First-principles data

[hybrid DFT (HSE06)] Sc2PdHgSn2 in No. 160: formation energy per atom = -0.74 eV per atom
[r2SCAN+rVV10] Tl2Bi2S in No. 164: crystal density = 8.49 g/cm³, E_compound − E_competing phases = 38 meV per atom, cohesive energy = 2.79 eV per atom, DOS(E_F) = 0.07 per eV per atom
[DFT (PBE)] CsGdS2 in No. 194: formation energy per atom = -1.85 eV per atom
[DFT (r2SCAN)] CaZrSe2 in No. 194: first-step mass loss due to Se release = 13.7 %
[DFT (PBEsol)] NiAs-type titanium monotelluride in No. 194: volume per atom = 20.4 Å3/atom; vs measured: volume = 20.34 Å³/atom (diffraction)
[r2SCAN+U] RbMnF4 in P21/c: volume per atom = 15.5 Å3/atom
[r2SCAN+rVV10] AsSeBr in No. 156: formation energy per atom = -0.29 eV per atom
[hybrid DFT (HSE06)] tungsten trioxide in No. 189: calculated energy gap = 3.04 eV; vs measured: WO3 (P21/c): band gap = 2.8 eV (approximate)
[r2SCAN+U+rVV10] AgFeOBr2 in No. 29: magnetic moment = 0.00 μ_B/atom
[r2SCAN+U] ZnGaCrO4 in No. 74: volume per atom = 10.3 Å3/atom
[r2SCAN+rVV10] KSmO2 in R-3m: crystal density = 5.44 g/cm³, E_compound − E_competing phases = -141 meV per atom; vs measured: density = 5.45 g/cm³ (α-NaFeO2 type, X-ray density)
[r2SCAN+rVV10] BaCu4As2 in R-3m: volume per atom = 17.6 Å3/atom; vs measured: volume = 18.09 Å³/atom (diffraction)
[r2SCANh] Li2AuCl3 in P2/c: formation energy per atom = -1.49 eV per atom
[DFT (r2SCAN)] KLi2CuO2 in No. 12: magnetic moment = 0.00 μ_B/atom
[DFT (r2SCAN)] Ba2Bi2O5 in No. 12: calculated direct band gap = 2.34 eV
[DFT (r2SCAN)] CsZnAlP2 in No. 119: volume per atom = 24.3 Å3/atom
[an optimally tuned hybrid (PBE-based, with a spin-orbit correction)] CuBS2 in I-42d: calculated band gap indirectness (E_dir − E_g) from the optimally tuned hybrid = 0.00 eV
[DFT (PBE)] FeSnF5 in P21: crystal density = 3.62 g/cm³, E_compound − E_competing phases = 1 meV per atom, cohesive energy = 4.21 eV per atom
[hybrid DFT (HSE06)] KBaCo2O4 in I-4: crystal density = 4.89 g/cm³, E_compound − E_competing phases = 47 meV per atom
[hybrid DFT (HSE06)] SrMgSnTe4 in No. 23: calculated energy gap = 1.26 eV
[DFT (r2SCAN)] alpha-manganese oxyhydroxide: calculated direct band gap = 1.48 eV
[DFT (r2SCAN)] Ba3LaSb3 in No. 161: magnetic moment = 0.00 μ_B/atom
[DFT (PBE)] MgMo6S8 in No. 148: crystal density = 5.18 g/cm³, E_compound − E_competing phases = 45 meV per atom, cohesive energy = 5.03 eV per atom, DOS(E_F) = 0.60 per eV per atom
[DFT (r2SCAN)] barium disilicate in No. 31: magnetic moment = 0.00 μ_B/atom
[DFT (r2SCAN)] LaCo5As3 in No. 63: formation energy per atom = -0.42 eV per atom
[DFT (r2SCAN)] SrPdSnF in P4/nmm: volume per atom = 21.4 Å3/atom
[DFT (r2SCAN)] MoRhB in No. 62: magnetic moment = 0.00 μ_B/atom
[DFT (r2SCAN)] lithium metaborate in No. 115: formation energy per atom = -2.40 eV per atom; vs measured: LiBO2 (P21/c): formation enthalpy = -1032.2 kJ/mol, or -2.6745 eV/atom (298.15 K)
[DFT (r2SCAN)] VAs in P63/mmc: crystal density = 6.39 g/cm³, E_compound − E_competing phases = -101 meV per atom, cohesive energy = 4.43 eV per atom, DOS(E_F) = 0.29 per eV per atom; vs measured: VAs (Pnma): density = 6.28 g/cm³
[DFT (r2SCAN)] Ca2Fe(CN)2 in No. 12 (remark: the magnetic order is undecided): magnetic moment = 0.26 μ_B/atom
[r2SCAN+rVV10] Rb4BiBr3 in No. 152: formation energy per atom = -1.55 eV per atom
[r2SCAN+U] K2NiPtF6 in P4/m: calculated direct band gap = 1.84 eV